{"compound": "MgAgSb", "space_group": "F-43m", "method": "the RPA on the volume (on r2SCAN's orbitals)", "RPA equilibrium volume [A^3/atom]": 22.61, "experimental value": "MgAgSb (I-4c2): volume = 22.27 Å³/atom (diffraction)"}
{"compound": "HfGeO4", "space_group": "I4_1/a", "method": "the RPA on the volume (on r2SCAN's orbitals)", "RPA equilibrium volume [A^3/atom]": 10.23, "experimental value": "volume = 10.34 Å³/atom (diffraction)"}
{"compound": "Ba3Ga(BO3)3", "space_group": "R-3", "method": "the RPA on the volume (on r2SCAN's orbitals)", "RPA equilibrium volume [A^3/atom]": 13.06}
{"compound": "MgHfF6", "space_group": "Fm-3m", "method": "the RPA on the volume (on r2SCAN's orbitals)", "RPA equilibrium volume [A^3/atom]": 15.61}